r²SCAN run on CeRb₂O₃ (space group C2/m) finished: compression modulus = 65 GPa
r²SCAN run on TiSmGe (space group I4/mmm), spin-restricted finished: volumetric mass density = 6.85 g/cm³, D(EF) = 1.383 per eV per atom
r²SCAN run on tantalum(II) oxide (TaO) (space group Pm3̄m), (2 2 1) surface plane finished: surface energy = 2.5 J/m^2
HSE06 with spin-orbit coupling where it matters, at 300 K run on ordered Mg₀.₂₅Zn₀.₇₅O (space group Pmn2₁) finished: HSE06 electron DOS mass = 0.29 m0
r2SCAN+rVV10 run on Te₃Se (space group C2/m) finished: elastic shear modulus = 9 GPa, E = 25 GPa
HSE06 run on Li2TeO4 (space group P4122) finished: calculated Eg^dir = 4.43 eV, calculated electronic band gap Eg with SOC included = 4.43 eV
r²SCAN run on SnZnP₄O₁₂ (space group C2/c) finished: elastic shear modulus = 20 GPa, E = 53 GPa
r2SCAN+rVV10 run on Nb2S3 (space group P21/m), (10-1) surface finished: WF = 4.9 eV
r2SCAN, against HSE06's band edges run on hexagonal cadmium(II) telluride (space group P6₃mc), cadmium interstitial (Cdᵢ) finished: donor ionization energy = 0.37 eV, deepest defect level measured from the nearest band edge = 0.77 eV
r2SCAN+rVV10 run on PtTe2 (space group P-3m1), (0001) surface finished: WF = 4.5 eV; vs measured: PtTe2 (1T, P-3m1): work function 4.65 eV (single crystal, (001) face, ultraviolet photoelectron spectroscopy)
r²SCAN run on PbSr₆O₈ (space group Fm3̄m) finished: net magnetization = 0.0 μB per atom
r²SCAN run on Ta₆Sr₃Si₄O₂₆ (space group P6̄2m) (remark: no self-trapped carrier was found) finished: electron self-trapping energy = 0.00 eV
r²SCAN run on Al₇Ta₄Ti₂ (space group R3̄m) finished: compression modulus = 147 GPa
r²SCAN run on VCo₂Si (space group Fm3̄m) finished: largest local moment = 1.20 Bohr magnetons, magnetization = 0.78 T, absolute value of the spin polarization at EF = 100 %, min(E_non-FM) − EFM = 100 meV per magnetic atom
r²SCAN run on Co₃Mn (space group Pm3̄m) finished: volumetric mass density = 8.21 g/cm³, formation energy with respect to competing phases = 141 meV atom⁻¹, cohesive energy = 4.32 eV atom⁻¹, D(EF) = 0.82 per eV per atom
r²SCAN run on TiPtAl (space group P63/mmc) finished: net magnetization = 0.0 μB per atom
r²SCAN run on La3Cu4Sn4 (space group Immm), (114) surface (remark: perhaps lowered by a distortion) finished: surface energy = 0.9 J/m^2
r²SCAN run on Sc3Cu4Ge4 (space group Immm), (001) surface finished: surface energy = 1.6 J/m^2
r2SCAN+rVV10 run on VCu₃S₄ (space group I4̄2m) finished: ΔHf = -0.6 eV atom⁻¹
r²SCAN run on MnMoV₄ (space group P4/mmm) finished: ΔHf = -0.1 eV atom⁻¹
r²SCAN run on inverse spinel magnesium orthostannate (space group Imma) finished: average volume per atom = 12 Å³ per atom
HSE06, as a correction to r2SCAN+rVV10 run on CsPrHgSe3 (space group Cmcm), (010) surface (remark: 4f levels left out) finished: ionisation energy calculated with HSE06 = 3.67 eV, E_vac − E_CBM (HSE06, most stable face) = 1.38 eV
r²SCAN run on Zr₄Si₃Sb₅ (space group P4̄2m) finished: compression modulus = 106 GPa
r2SCAN, against HSE06's band edges run on ordered In₀.₅Al₀.₅P (space group P4̄m2), nickel atom occupying an aluminum lattice site (Ni_Al) finished: donor ionization energy = 2.21 eV, acceptor ionization energy ΔEA from the valence band edge = 0.76 eV, deepest defect level measured from the nearest band edge = 0.76 eV, defect-related photoluminescence (PL) peak energy = 1.27 eV, classical carrier capture barrier ΔEb = 1.70 eV
r2SCAN+rVV10 run on In₇Cs₂Sb (space group P4mm) finished: ΔHf = -0.3 eV atom⁻¹
r²SCAN run on Cu2HgSiTe2Se2 (space group C2) finished: compression modulus = 59 GPa
r²SCAN run on CaSr₃Si₂O₈ (space group C2/c), (3 1 0) surface plane finished: surface energy = 1.0 J/m^2
r2SCAN+rVV10 run on Bi₄TlNa (space group Cmcm), (1 0 0) surface plane (remark: perhaps lowered by a distortion) finished: surface energy = 0.4 J/m^2
scattering in proportion to the density of states in r2SCAN with spin-orbit coupling run on RbInTe2 (space group I4/mcm), temperature: 300, doping: 20 finished: n-type Seebeck coefficient S (n = 10²⁰ cm⁻³, T = 300 K, scattering rate ∝ DOS) = -8 μV K⁻¹, thermoelectric power for 10²⁰ holes/cm³ at room temperature in the DOS scattering model = 62 μV K⁻¹
r2SCAN+rVV10 run on AlInMgTe₄ (space group I4̄) finished: average volume per atom = 34 Å³ per atom
r2SCAN+rVV10 run on Sc₁₀Ge₃Sb₃ (space group Amm2) finished: average volume per atom = 21 Å³ per atom
r²SCAN run on Mn3Zn11 (space group Cmmm) finished: average volume per atom = 14 Å³ per atom